HLE17 gives orthorhombic BeCu$_2$S$_4$Si in Ama2 a computed energy band gap of 2.0 eV. SCAN predicts that tetragonal MnRh$_2$Ti in P4/mmm (in the unit cell of ScMnRh$_2$) has a computed energy band gap of 0.0 eV. In the lab, OZn (phase not stated) shows a band gap of 3.37 eV (intrinsic OZn). mBJ predicts that rocksalt OZn has a computed energy band gap of 2.8 eV. DFT-HSE06 gives orthorhombic AuBiCs$_2$ in Cmcm a computed energy band gap of 1.3 eV. Experiment gives unstrained TaSi2 (P6422) a band gap of 0 eV (a metal, no gap). DFT-HSE06 gives C40 TaSi2 in P6422 (+2% uniaxial strain along [11-20]) a computed energy band gap of 0.0 eV. HISS gives cubic MgPt$_6$Zn in Fm$\bar{3}$m ((111) biaxial strain, ε = -1.6%) a computed energy band gap of 0.0 eV. DFT-HSE06 gives Sr2Ca2SbBiSe in I4mm (on the lattice of Ba2Ca2SbBiSe) a computed energy band gap of 1.1 eV. DD-RSH-CAM predicts that monoclinic Cu$_2$Ga$_2$S$_3$Te in C2 has a computed energy band gap of 2.0 eV. rVV10 gives triclinic C$_{11}$H$_{15}$CuCl$_2$N$_2$O$_2$ in P1 (remark: doubtful: the cell isn't fully relaxed) a computed energy band gap of 0.5 eV. DFT (LDA) predicts that orthorhombic AsBiGa$_2$Sn$_4$ in Aem2 has a computed energy band gap of 0.0 eV. DFT-PBEsol predicts that orthorhombic O$_6$Pb$_2$SnTi in Pmm2 (in the unit cell of Ba$_2$TiSnO$_6$) has a computed energy band gap of 2.1 eV. Measurements on unstrained SiC (15R, R3m) find a band gap of 3.05 eV (indirect, exciton gap). GFN1-xTB (tight binding) gives 15R-SiC in R3m (+0.75% shear strain between [11-20] and [1-100]) a computed energy band gap of 2.3 eV. DFT-HSE06 predicts that Ti3VMo4Pd4 in I4mm has a computed energy band gap of 0.0 eV. HSEsol predicts that monoclinic HgMgS$_2$ in P2$_1$/m has a computed energy band gap of 2.1 eV. SOGGA predicts that rhombohedral Al$_3$As$_6$In$_4$Sb in R3m (remark: doubtful: the gap is so narrow that the bands may be crossed or inverted) has a computed energy band gap of 0.1 eV. HSEsol gives KRbSe2O8F2 in P1 (-1% biaxial strain in the (010) plane) a computed energy band gap of 5.2 eV. revTPSS predicts that rhombohedral CuRu$_3$Y$_2$ in R$\bar{3}$m ((0001) biaxial strain, ε = +3.6%) has a computed energy band gap of 0.0 eV. BEEF-vdW gives monoclinic C$_{18}$H$_8$N$_4$O$_2$ in C2/m a computed energy band gap of 1.6 eV. DFT-HSE06 predicts that monoclinic InO$_8$ScTa$_2$ in P2 has a computed energy band gap of 5.3 eV. DFT-HSE06 predicts that cubic Al$_4$LiMg in F$\bar{4}$3m has a computed energy band gap of 0.0 eV. DFT (LDA) predicts that H2Cd2O3 in P-3m1 has a computed energy band gap of 0.5 eV. DFT (LDA) predicts that tetragonal AuBi$_2$CuO$_2$S$_2$ in P$\bar{4}$m2 has a computed energy band gap of 0.3 eV. TM predicts that orthorhombic Co$_5$Mo$_2$Ni$_4$W in Pmm2 has a computed energy band gap of 0.0 eV. HSEsol predicts that orthorhombic La$_4$Li$_3$Rh in Pmm2 (in the unit cell of La$_4$RhCu$_3$) has a computed energy band gap of 0.0 eV.